Calculated properties

We ran LDA on the S_N defect (site 1 of 2) in beta-silicon nitride (1 in every 16 substituted) (remark: doubtful: it includes the strain energy of another functional's geometry) and found that its substitution energy E_sub is 6.00 eV.
When the (1 0 0) surface plane of La₄N₂Se₃ (Pnnm, No. 58) (film thickness 10.8 Å) is calculated with PBE, the ionization potential (IP) is 4.31 eV.
When alpha-lithium aluminum oxide (R3̄m, No. 166) (biaxially strained by -0.75% in the (0001) plane ({111} in cubic notation)) is calculated with r2SCAN+D3(BJ), the calculated maximum gap around the Fermi energy is 7.628 eV and the calculated occupied-unoccupied gap is 7.628 eV.
When the (0 1 0) surface plane of TaMo₄ (Fmmm, No. 69) (film thickness 8.9 Å) is calculated with EAM (force field), the γ_surf is 2.14 J/m².
We ran PBEsol on TiSSe (P3m1) and found that its electronic density of states near the Fermi level (within about 0.2 eV) is 0.258 states/eV per atom and its Fermi velocity averaged over the Fermi surface is 3.717 10⁵ m/s.
We ran PBEsol on Co₃Sn₂S₂ (R3̄m, No. 166) and found that its maximum local spin moment is 0.335 μB. As measured, it has an ordered moment of 0.269 μB (rhombohedral shandite-type kagome, for Co, 2 K, neutron powder diffraction).
When the (0001) surface plane of MnFe₂Ni₉ (P3̄m1, No. 164) (film thickness 6.1 Å) is calculated with SevenNet-0 (machine-learned potential), the γ_surf is 1.74 J/m².
We ran HSE06@PBE on the (112̄0) surface plane of 2H-zinc sulphide (film thickness 3.8 Å) and found that its calculated band-gap energy is 4.23 eV. When bulk ZnS (2H, P63mc) is measured, the band gap is 3.91 eV (2 K, gap at Gamma).